12R-PbI2 (R-3m): theory against experiment

Volume
- calculated, rev-vdW-DF2: 42.53 Å³/atom
- calculated, MACE-MPA-0+D3(BJ) (machine-learned potential): 42.44 Å³/atom
- calculated, PBE+D3(BJ): 41.64 Å³/atom
- calculated, r2SCAN+rVV10: 42.43 Å³/atom
- calculated, optB88-vdW: 42.98 Å³/atom
- calculated, HSE06+D3: 40.41 Å³/atom
- calculated, rVV10: 42.8 Å³/atom
- measured: 41.84 Å³/atom (diffraction)

Lattice constant a
- calculated, PBE+D3(BJ): 4.544 Å
- calculated, rVV10: 4.605 Å
- measured: 4.557 Å (diffraction)

Lattice constant c
- calculated, rVV10: 41.95 Å
- calculated, PBE+D3(BJ): 41.92 Å
- measured: 41.874 Å (diffraction)